Calculated properties

crystal  space group  case  lab value  theory  remark  result
BaIn6Sn2  P4/mmm, no. 123  -  -  DFT (LDA)  doubtful  average DOS within approximately ±0.2 eV of the Fermi level 0.617 states/eV per atom
Rb2SnPbAsBi  Pm  -  -  DFT-HSE06  -  ρ 5.625 g/cm3; average nearest-neighbor distance ⟨dNN⟩ 3.116 Å
Heusler MnNi2Sb  Fm-3m  -  -  DFT (LDA)  -  average DOS within approximately ±0.2 eV of the Fermi level 0.555 states/eV per atom; average Fermi velocity 4.522 10⁵ m/s; near-EF spin polarization -8.93 %; highest spin moment of any atom 3.360 μB
lead dioxide (PbO2)  Pnma, no. 62  +3% strain along the [010] axis, no transverse cell relaxation  -  DFT-PBEsol  doubtful: the average over energy may be far from the value at the Fermi level itself, and can even change the other way  average DOS within approximately ±0.4 eV of the Fermi level 0.571 states/eV per atom
Hf5Ru4Co  P4/mmm, no. 123  -  -  DFT-PBEsol  -  enthalpy of formation -0.68 eV per atom
ZrCu2Sn  P63/mmc  -  -  DFT-PBEsol  -  average DOS within approximately ±0.2 eV of the Fermi level 0.255 states/eV per atom
WRuNiSi3  R3m, no. 160  -  -  PET-OMat-S (machine-learned potential)  -  K0 168 GPa
CS14  R-3m, no. 166  +1.5% (0001) biaxial strain  unstrained CS14 (R-3m): a = 10.668, c = 11.551 Å (diffraction)  HSE06+D3  -  a 11.21 Å; length of lattice vector c 11.77 Å; ρ 1.790 g/cm3; average nearest-neighbor distance ⟨dNN⟩ 1.939 Å; shortest C nearest-neighbour distance 1.542 Å; longest C–neighbour distance in the first coordination sphere 1.542 Å